Simulation summary

[DFT-r2SCAN] AgCdInPo3 (space group Cm): average volume per atom = 37.8 Å3/atom
[DFT-PBEsol] InN2Zr3 (space group P63/mmc): average volume per atom = 15.2 Å3/atom
[r2SCAN+rVV10] Ca3O7Zr2 (space group Cmcm): average volume per atom = 13.5 Å3/atom
[DFT-r2SCAN] BiO4Sc (space group P2/c): average volume per atom = 12.6 Å3/atom
[DFT-r2SCAN] In2Ni2Sc (space group P-3m1): average volume per atom = 17.6 Å3/atom
[r2SCAN+rVV10] CMo2PrSi2 (space group P4/mmm): average volume per atom = 16.1 Å3/atom; vs experiment: volume 16.01 Å³/atom (295 K, diffraction)
[DFT-HSE06] AlAsSeZn (space group R3m): average volume per atom = 23.0 Å3/atom
[DFT-r2SCAN] O7OsSr3 (space group P4/mbm): average volume per atom = 13.9 Å3/atom
[DFT-r2SCAN] double perovskite Gd2O6TiZn: average volume per atom = 11.7 Å3/atom
[r2SCAN+U] iron metagermanate clinopyroxene: average volume per atom = 11.5 Å3/atom; vs experiment: volume 11.36 Å³/atom (diffraction)
[r2SCAN+rVV10] HoIr3Ge7 (space group R-3c): average volume per atom = 16.6 Å3/atom
[r2SCANh] Cu2MgS2Se2Si (space group C2): average volume per atom = 20.2 Å3/atom
[DFT-r2SCAN] Sc3ZnC (space group Imma): average volume per atom = 17.9 Å3/atom
[DFT-HSE06] AgCd2AlS4 (space group Cm): average volume per atom = 23.5 Å3/atom
[r2SCAN+rVV10] BaFSbZn (space group P4/nmm): average volume per atom = 23.7 Å3/atom; vs experiment: volume 24.08 Å³/atom (293 K, diffraction)
[r2SCAN+rVV10] Hf5Pb2 (space group Cmcm): average volume per atom = 22.7 Å3/atom
[DFT-PBEsol] Sc2HfN2 (space group R-3m): average volume per atom = 13.9 Å3/atom
[DFT-r2SCAN] LaSe8Ti4 (space group C2): average volume per atom = 25.1 Å3/atom
[DFT-r2SCAN] CaLa4O13Si3 (space group P63): average volume per atom = 13.7 Å3/atom
[r2SCAN+rVV10] Er2SeTe (space group R-3m): average volume per atom = 25.2 Å3/atom
[HSE06+D3] Lu2S2Te (space group Immm): average volume per atom = 27.1 Å3/atom
[rev-vdW-DF2] 3R-niobium diselenide: average volume per atom = 21.8 Å3/atom; vs experiment: volume 21.62 Å³/atom (diffraction)
[DFT-r2SCAN] AgLi5 (space group C2/m): average volume per atom = 17.8 Å3/atom
[r2SCANh] Al3O14Si2Sr3Ta (space group P321): average volume per atom = 12.7 Å3/atom